formula, space group, system, functional, remark, result, experiment
Ag2MnV3O8, "R3m, #160", -, RPBE, not the ground state, magnetic moment per atom 0.57 μ_B/atom, -
CdSiMoO6, "P312, #149", [1-100] axis strained uniaxially by +1.2%, BLYP, -, cell volume per atom 12.1 Å3/atom, -
GeScInSe4, "I-4m2, #119", [001] axis strained uniaxially by -1%, DFT-PBEsol, -, strain energy per atom 0.873 meV/atom; σ_uniaxial (tensile > 0) -1.093 GPa, -
CaPbTi2O6, "P4mm, #99", [110] axis strained uniaxially by +1.2%, PET-OMAD-S (machine-learned potential), -, strain energy per atom 0.974 meV/atom; σ_uniaxial (tensile > 0) 2.237 GPa, -
BaSrCu2O4, Amm2, -, DFT-PBE, -, lattice parameter a 4.060 Å; lattice constant b 3.840 Å; c 16.47 Å; density 5.383 g/cc; mean nearest-neighbour distance 2.078 Å; shortest Cu nearest-neighbour distance 1.882 Å, -
AlN, P63/mmc, -, PET-MAD-S 1.6 (machine-learned potential), -, elastic Debye temperature θD 1104 K, AlN (P63mc): Debye temperature 1150 K (298 K)
WMo4C5, Amm2, +1.6% biaxial strain in the (001) plane, BLYP, -, calculated Eg 0.00 eV, -
In3Al3N4P2, "Cm, #8", -, vdW-DF-C09, -, calculated Eg 0.00 eV, -
PtNiGeSi, "Pm, #6", -, DFT-PBE, -, cell volume per atom 14.6 Å3/atom, -
SrSnHfZrO6, R3m, -, r2SCAN0, -, calculated Eg 5.42 eV, -
SiO2, "P212121, #19", -, DFT-PBEsol, -, lattice parameter a 7.035 Å; lattice constant b 7.134 Å; c 7.134 Å; density 2.229 g/cc; mean nearest-neighbour distance 1.620 Å; closest interatomic contact involving silicon 1.620 Å, "a = 7.09, b = 7.22, c = 7.3 Å (diffraction, on the paper's own axes), density 2.239 g/cm³ (β-tridymite, 428 K)"
zinc-blende GaAs, -, [111] axis strained uniaxially by -1%, GW (G₀W₀@PBE), -, calculated Eg 0.97 eV, "unstrained GaAs (sphalerite, F-43m): band gap 1.42 eV (298 K)"
Mg2Hg2TeSe3, "R3m, #160", -, DFT-PBEsol, doubtful, G_VRH 11.72 GPa; Hill Young's modulus EH 32.38 GPa; c11 64.89 GPa; c12 40.97 GPa; c13 31.66 GPa; c33 69.80 GPa, -
Co3NiSi8, R-3m, -, MACE-MPA-0 (machine-learned potential), -, cell volume per atom 13.1 Å3/atom, -
AuCu3-type YPt3, -, -, PW91, -, bulk modulus B 170 GPa, -
GeSn2C3, "P3m1, #156", -, rev-vdW-DF2, -, density 6.272 g/cc; mean nearest-neighbour distance 1.985 Å; lattice parameter a 3.052 Å; c 11.36 Å; average Sn-site bond length (first coordination sphere) 2.174 Å, -
Cd3ZnHgSeTe4, C222, -, PET-OMat-S (machine-learned potential), -, enthalpy of formation -0.43 eV/atom, -
LiCl, P63mc, -, DFT-PBE, -, calculated Eg 6.06 eV, LiCl (Fm-3m): band gap 9.33 eV
La3FeAl2O9, P4/mmm, at 12 GPa, DFT (LDA), "doubtful: the k-mesh, or the interpolation on it, may be too coarse", magnetic moment per atom 0.17 μ_B/atom, -
β-quartz GeO2, -, -, DFT-PBE, -, calculated direct band gap 2.900 eV, "GeO2 (rutile, P42/mnm): band gap 4.68 eV"
BaSrHfSnO6, "Pmmm, #47", [010] axis strained uniaxially by +1.6%, r2SCAN+SOC, -, cell volume per atom 14.1 Å3/atom, -
SnSi5N8, "R-3m, #166", -, DFT (LDA), -, calculated Eg 2.40 eV, -
AlGaP2, "Pmm2, #25", -, SevenNet-l3i5 (machine-learned potential), -, cell volume per atom 20.8 Å3/atom, -
Cs5Cl4I, "P4/mmm, #123", -, DFT (LDA), doubtful: it includes the strain energy of another functional's geometry, enthalpy of formation -1.95 eV/atom, -